PBE gives In2CS (#156) (+1% (0001) biaxial strain) a volume of 21.8 Å³ per atom. SevenNet-0 (machine-learned potential) gives Ba2ZrRuO6 (#123) (remark: not the ground state) a volume of 14.5 Å³ per atom. GFN1-xTB (tight binding) gives SnGe (#186) a volume of 28.3 Å³ per atom. r2SCAN gives LaIr3Ge2 (#191) a volume of 17.7 Å³ per atom. PET-OMat-S (machine-learned potential) gives NiPd (#129) a volume of 13.1 Å³ per atom. PBEsol predicts that TiSiC2 (#156) (P3m1 chemical order, 25% hetero-pairs) has a volume of 11.6 Å³ per atom. PBEsol predicts that SrMg2As2 (#164) has a volume of 24.6 Å³ per atom. rev-vdW-DF2 gives CuSn3O4 (#99) a volume of 16.7 Å³ per atom. RPBE gives Na2PO8Cl (P3) (+3% uniaxial strain along [0001]) (remark: doubtful: it relaxed to a cell whose proportions differ from the given one's by over 8%) a volume of 23.9 Å³ per atom. rigid-ion Morse (force field) gives Ca2ZnO3 (Immm) a volume of 12.2 Å³ per atom. r2SCAN predicts that GaAlSb2 (#156) has a volume of 29.2 Å³ per atom. PBE gives PbSc2B2Se7 (#155) a volume of 34.6 Å³ per atom. PBE+D3(BJ) predicts that ReVS4 (#187) has a volume of 16.2 Å³ per atom. MACE-MPA-0 (machine-learned potential) gives Co2RuSi6 (#164) a volume of 13.7 Å³ per atom. MACE-MPA-0 (machine-learned potential) predicts that CoAu2AgSn4 (P2/m) has a volume of 21.9 Å³ per atom. LDA predicts that InScZnO4 (#160) has a volume of 12.2 Å³ per atom. PET-OMAD-S (machine-learned potential) gives In3GaSb2P2 (Cmm2) (at 2 GPa) a volume of 27.3 Å³ per atom. PBE+U gives cubic perovskite lead titanium oxide (relaxed from Pmmm) a volume of 12.5 Å³ per atom. In experiments on PbTiO3 (P4mm), the volume is 12.66 Å³/atom (90 K, diffraction). revPBE+D3(BJ) gives wurtzite zinc(II) oxide (#186) a volume of 12.2 Å³ per atom. Measurements on ZnO (P63mc) find a volume of 11.90 Å³/atom (298 K, diffraction). MACE-MPA-0 (machine-learned potential) gives SiGe (#119) a volume of 21.7 Å³ per atom. PET-MAD-S 1.6 (machine-learned potential) predicts that HfZr3Si2Ge2 (#6) has a volume of 18.0 Å³ per atom. r2SCAN gives SrTi2SnO6 (#123) a volume of 12.0 Å³ per atom. GFN1-xTB (tight binding) predicts that W7Nb (#115) has a volume of 17.4 Å³ per atom. MACE-MPA-0 (machine-learned potential) gives HfNb2MoN4 (#10) a volume of 11.0 Å³ per atom.